DFT results

When WMoS4 (alloy, P63/mmc) is measured, the smallest direct gap is 1.85 eV (photoluminescence). monoclinic WMoS4 [No. 8] was studied in LDA, where its calculated minimum vertical band gap equals 1.544 eV.
When bulk CdTe (F-43m) is measured, the band gap is 1.56 eV (0 K). Within r2SCAN, the (1 1 0) face of zinc-blende CdTe [No. 216] (t_film = 11.7 Å) is found to have a calculated minimum vertical band gap of 1.672 eV.
Within TPSS, the (1 0 0) face of orthorhombic SiGe [No. 51] (H-terminated 15.8 Å slab) is found to have a calculated minimum vertical band gap of 1.024 eV.
A sheet of PbAs2Se2Te2 [R-3m] (2 layers) was studied in HSEsol, where its calculated minimum vertical band gap equals 0.778 eV.
A freestanding sheet of rhombohedral BiSbTe3 [No. 160] (3-layer) was studied in HSE06+D3(BJ), where its calculated minimum vertical band gap equals 0.564 eV.
As measured, bulk HfO2 (monoclinic, P21/c) has a smallest direct gap of 5.61 eV (powder, 300 K, diffuse reflectance). The (1 0 0) face of tetragonal HfO2 [No. 137] (t_film = 7.1 Å) was studied in HSE06@PBE, where its calculated minimum vertical band gap equals 5.592 eV.
CuPt-ordered AlGaAs2 was studied in PBE+D3, where its calculated minimum vertical band gap equals 0.839 eV.
As measured, Si3N4 (c (cubic), Fd-3m) has a band gap of 4.8 eV. Within r2SCAN, beta-Si3N4 is found to have a calculated minimum vertical band gap of 5.064 eV.
monoclinic BiIn2Ag3O6 [No. 12] was studied in HSEsol, where its calculated minimum vertical band gap equals 3.171 eV.
Measurements on CdI2 (P63mc) find a smallest direct gap of 3.8 eV (at an unstated temperature, by optical reflectivity, on a single crystal). Within r2SCAN+rVV10, a sheet of 4H-CdI2 [P63mc] (1 layer) is found to have a calculated minimum vertical band gap of 3.095 eV.
A sheet of HfZr3Se8 [P-3m1] (2 layers) was studied in PBE0@PBE, where its calculated minimum vertical band gap equals 1.797 eV.
Within PBEsol, the (1 0 0) face of monoclinic TiHfO4 [No. 12] (t_film = 10.0 Å) is found to have a calculated minimum vertical band gap of 2.202 eV.
A freestanding sheet of rhombohedral BiSbSTe2 [No. 160] (2-layer) was studied in optB86b-vdW, where its calculated minimum vertical band gap equals 0.469 eV.
The (1 1 0) face of tetragonal Rb2ClI [No. 123] (t_film = 8.8 Å) was studied in r2SCAN, where its calculated minimum vertical band gap equals 4.349 eV.
WSeTe [P63mc] was studied in rev-vdW-DF2, where its calculated minimum vertical band gap equals 1.309 eV.
As measured, bulk CsCl (Pm-3m) has a band gap of 8.3 eV. Within r2SCAN+D3(BJ), the (0 0 1) face of rock-salt CsCl (t_film = 13.8 Å) is found to have a calculated minimum vertical band gap of 5.468 eV.
A freestanding sheet of monoclinic Pt2SSe3 [No. 10] (2-layer) was studied in rev-vdW-DF2 (remark: doubtful: the gap is so narrow that the bands may be crossed or inverted), where its calculated minimum vertical band gap equals 0.421 eV.
trigonal AlB3N4 [No. 156] was studied in HSE06, where its calculated minimum vertical band gap equals 6.440 eV.
Experiment gives bulk InP (zincblende, F-43m) a band gap of 1.29 eV (300 K). The (110) surface of zinc-blende InP [F-43m] (8.3 Å film) was studied in HSE06@PBE, where its calculated minimum vertical band gap equals 1.936 eV.
When BaF2 (Fm-3m) is measured, the smallest direct gap is 11.0 eV (far-UV reflectance). Within HSE06@PBE, cubic BaF2 is found to have a calculated minimum vertical band gap of 8.758 eV.
Experimentally, bulk ZnS (6H, P63mc) has a band gap of 3.84 eV. Within HSE06@PBE, the (10-10) face of 6H-ZnS [No. 186] (t_film = 11.1 Å) is found to have a calculated minimum vertical band gap of 1.996 eV.
The (11-20) face of rhombohedral MgCdSSe [No. 160] (t_film = 6.2 Å) was studied in LDA, where its calculated minimum vertical band gap equals 2.056 eV.
Within PBE0@PBE, the (11-20) face of rhombohedral Sr2OS [No. 166] (t_film = 3.9 Å) is found to have a calculated minimum vertical band gap of 4.049 eV.
Within GLLB-SC, the (1 1 0) face of tetragonal Li3Cl2I [No. 139] (t_film = 8.2 Å) is found to have a calculated minimum vertical band gap of 8.899 eV.
In experiments on bulk Ge2SSe (alloy, Pnma), the smallest direct gap is 1.38 eV (polarised absorption and photoreflectance). Within rev-vdW-DF2, a freestanding sheet of monoclinic Ge2SSe [No. 11] (2-layer) is found to have a calculated minimum vertical band gap of 1.286 eV.
In experiments on bulk Zn2SrN2 (P-3m1), the band gap is 1.6 eV (powder). Within vdW-DF, the (1 1 0) face of monoclinic Zn2SrN2 [No. 10] (t_film = 10.2 Å) (remark: doubtful: the gap is so narrow that the bands may be crossed or inverted) is found to have a calculated minimum vertical band gap of 0.025 eV.
As measured, bulk GaAs (zincblende, F-43m) has a band gap of 1.42 eV (300 K, spectroscopic ellipsometry). Within PBE+D3(BJ), the (1 1 0) face of cubic GaAs (t_film = 6.1 Å) is found to have a calculated minimum vertical band gap of 0.983 eV.
Within r2SCAN, MgS [P63mc] is found to have a calculated minimum vertical band gap of 4.045 eV.
When bulk Cd5SeTe4 (alloy, F-43m) is measured, the band gap is 1.43 eV (photoluminescence). The (11-20) face of rhombohedral Cd5SeTe4 [No. 160] (t_film = 6.8 Å) was studied in PBEsol, where its calculated minimum vertical band gap equals 1.457 eV.
Experiment gives bulk In2O3 (cubic bixbyite, Ia-3) a band gap of 2.7 eV (single crystal, photoemission). Within HSE06@PBE, the (0001) face of rh-In2O3 (t_film = 7.3 Å) is found to have a calculated minimum vertical band gap of 3.014 eV.
In experiments on bulk TaYO4 (C2/c), the optical gap is 5.0 eV (single crystal, absorption edge from Tauc plots of polarized transmittance). Within HSE06, the (1 0 0) face of tetragonal TaYO4 [No. 119] (t_film = 6.0 Å) is found to have a calculated minimum vertical band gap of 3.233 eV.
AlNbO4 [Cmmm] was studied in HSE06, where its calculated minimum vertical band gap equals 2.878 eV.